compound	symmetry	method	remark	bulk modulus B [GPa]	measured
SrCuBiSe₃	P2₁/m	PBEsol	-	46	-
Ge5Si	C2/m	PBEsol	-	73	-
Ti₄GaAlN₂	P6̄m2	PBEsol	-	169	-
In2Ga2N3As	Cm	PET-OMat-S (machine-learned potential)	-	89	-
Ga5N2P2As	Imm2	PET-MAD-S 1.6+D3(BJ) (machine-learned potential)	-	112	-
MnS₂O₆F₂ (manganese(II) fluorosulfate)	P3̄	rVV10	-	21	-
CoCu₂Al	C2/m	PET-OMat-S (machine-learned potential)	-	148	-
CsRb₃TeSSe₄	Cm	MACE-MPA-0 (machine-learned potential)	-	13	-
Cu4Sn3Bi	Pmm2	PBEsol	-	89	-
Fe₄Pt₄Pd₂Mn₅Ni	P2/m	PET-OMat-S (machine-learned potential)	not the ground state	144	-
In₂Ga₃P₄As	Cm	PET-OMat-S (machine-learned potential)	-	64	-
Li2CuTaTe4	P-42m	PET-OMat-S (machine-learned potential)	-	11	-
HfTiNiSi₂	I4̄m2	PET-OMat-S+D3(BJ) (machine-learned potential)	-	161	-
Fe₆Co₃Ni₃Pt₂	Amm2	EAM (force field)	-	189	-
MoRu3Ge4	R3	PET-OMAD-S (machine-learned potential)	-	181	-
RbTeS₂	P1	PBEsol	-	15	-
Cs₃RbAg₂PAs	Pm	MACE-MPA-0 (machine-learned potential)	-	17	-
FeAuZn	P4/nmm	SevenNet-l3i5 (machine-learned potential)	doubtful: it relaxed to a cell whose proportions differ from the given one's by over 8%	123	-
HfTa₃C₂	P3̄m1	MACE-MPA-0 (machine-learned potential)	-	216	-
Sc4CN	C2/m	MACE-MPA-0 (machine-learned potential)	-	95	-
Hf₃TiIr₂Al₁₆	I4mm	PET-OMat-S (machine-learned potential)	-	114	-
Fe4As4Te3Se	P1	PET-OMat-S (machine-learned potential)	-	126	-
Li₃TaNb₂Co₃Al₃	Cc	r2SCAN	-	138	-
Pb₈Se₅S	C2/m	SevenNet-l3i5 (machine-learned potential)	-	31	-
Ti₃VC₃	Cmcm	PET-MAD-S 1.6 (machine-learned potential)	-	175	-
VMo₂B₂	P4/mbm	PET-OMAD-S (machine-learned potential)	-	276	-
Sn₄Hg₂Se₂STe₃	Pm	PET-MAD-S 1.6 (machine-learned potential)	-	38	-
MgCdHg₃S₅	R3m	PET-OMAD-S (machine-learned potential)	-	58	-
AgIn₄	I4/mmm	MACE-MPA-0 (machine-learned potential)	-	39	-
Rb2AuBr4	P4/mmm	r2SCAN	-	11	-
alpha-PbO2-type germanium oxide	-	PBEsol	-	240	bulk modulus = 256 GPa (powder, diamond-anvil X-ray diffraction)
AlB₃P₂As₂	P3m1	MACE-MPA-0 (machine-learned potential)	doubtful: it relaxed to a cell whose proportions differ from the given one's by over 8%	103	-